When VMoN (Imma) is calculated with r²SCAN+SOC, the ΔEf is -0.68 eV per atom.
We ran PBEsol on CsAg2RhF6 (R-3) (+0.8% uniaxial strain along [11-20]) (remark: without LO-TO splitting) and found that its maximum zone-center phonon frequency (no LO-TO splitting) is 498 cm⁻¹.
When tetragonal Ir2ZrHfCa (I-4m2, #119) is calculated with r2SCAN, the density of states N(E) averaged over approximately EF ± 0.4 eV is 0.612 states/eV per atom, the ω_max(Γ) of the simulation cell is 244.0 cm⁻¹ and the energy of mixing ΔE_mix (reference states: CaHf2Ir2 and CaZr2Ir2, both in space group I4/mmm) is 1.607 meV/atom.
We ran MACE-MPA-0 (machine-learned potential) on orthorhombic CaInScSe3 (Cmcm, #63) (remark: without LO-TO splitting) and found that its maximum zone-center phonon frequency (no LO-TO splitting) is 246 cm⁻¹.
We ran BLYP on orthorhombic LiGeNO (Pmmn, #59) and found that its mean atomic volume is 9.7 Å3/atom.
We ran PBEsol on CdTiTeO6 (P312) (on the lattice of MgTiTeO6) and found that its frequency of the lowest Γ-point optical mode (negative values denote imaginary frequencies) is 63.99 cm⁻¹, its average high-frequency dielectric constant is 5.061, its n∞ (orientational average) is 2.250 and its refractive index difference ne − no is -0.307.
When tetragonal Hg2AgBS4 (I-4, #82) is calculated with r2SCAN, the mean atomic volume is 20.8 Å3/atom.
When Ir3RhCu (Cm) is calculated with PET-OMat-S (machine-learned potential), the mean atomic volume is 13.9 Å3/atom.
We ran PBEsol on tetragonal Li2NaKTe2 (P4mm, #99) (remark: without LO-TO splitting) and found that its maximum zone-center phonon frequency (no LO-TO splitting) is 347 cm⁻¹.
When CuAl3P2Te2 (P-4m2) is calculated with PBEsol, the second-order elastic constant C33 is 97.86 GPa, the second-order elastic constant C44 is 41.37 GPa, the VRH Poisson's ratio is 0.301, the longitudinal sound velocity vl (polycrystalline) is 5.308 km s⁻¹, the transverse elastic wave velocity in the polycrystal is 2.832 km s⁻¹ and the ΘD (elastic) is 329.1 K.
We ran r²SCAN0 on cubic TiMgF6 (Fm-3m, #225) and found that its theoretical smallest valence-to-conduction band gap at the same k-point is 8.068 eV.
When AuInTe2 (I-42m) is calculated with PBEsol, the mean atomic volume is 33.0 Å3/atom.
We ran PBEsol on orthorhombic MoTiGe (Pmmn, #59) and found that its ΔEf is -0.49 eV per atom.
When orthorhombic Sn3Fe6Ti2Hf (Immm, #71) is calculated with SCAN, the theoretical energy gap is 0.48 eV.
We ran GFN1-xTB (tight binding) on orthorhombic HfTi3C2N2 (Cmmm, #65) and found that its K0 is 221 GPa.
When orthorhombic GeO2 (Ima2, #46) (+2% strain along the [100] axis, no transverse cell relaxation) is calculated with r²SCAN+SOC, the theoretical smallest valence-to-conduction band gap at the same k-point is 4.500 eV. Measurements on unstrained GeO2 (rutile, P42/mnm) find a band gap of 4.68 eV.
We ran LAK on orthorhombic OsRe (Pmma, #51) (remark: doubtful: it includes the strain energy of another functional's geometry) and found that its mixing energy relative to Re and Os in the P63/mmc structure is -111.6 meV/atom.
We ran M06-2X on MgC2 (P42/mnm) and found that its theoretical smallest valence-to-conduction band gap at the same k-point is 6.752 eV.
When hexagonal AlB2 (P6/mmm, #191) (-1.2% uniaxial strain parallel to [11-20]) is calculated with r2SCAN (remark: without LO-TO splitting), the maximum zone-center phonon frequency (no LO-TO splitting) is 1035 cm⁻¹. Experiment gives unstrained AlB2 (hexagonal AlB2-type, P6/mmm) a highest zone-centre phonon of 980 cm⁻¹ (Raman scattering).
We ran LDA on tetragonal PbZnP2 (I-42d, #122) ((001) in-plane biaxial strain of +2%) and found that its strain energy is 5.861 meV/atom and its average in-plane stress (σxx + σyy)/2 (tensile > 0) is 1.988 GPa.
When tetragonal Cu2Pt3Mo (P4/mmm, #123) is calculated with PBEsol, the ΔEf is -0.24 eV per atom.
When tetragonal ordered Hf0.5Zr0.5Li (P4mm, #99) is calculated with MACE-MPA-0 (machine-learned potential), the G_VRH is 19.98 GPa, the Young's modulus (Voigt–Reuss–Hill average) is 49.95 GPa, the second-order elastic constant C11 is 101.9 GPa, the second-order elastic constant C12 is 4.07 GPa, the second-order elastic constant C13 is 21.92 GPa and the second-order elastic constant C33 is 32.24 GPa.
When tetragonal IrMoSr (P4/nmm, #129) is calculated with r2SCAN, the ρph(300 K) in the ab plane is 23.73 uOhm cm, the phonon-limited resistivity along the c axis at 300 K is 167.5 uOhm cm, the electron-phonon coupling constant λ is 0.437 and the average distance an electron travels between collisions at 300 K is 5.562 nm.
We ran PBEsol on orthorhombic PbTiBa2O6 (Amm2, #38) and found that its K0 is 112 GPa.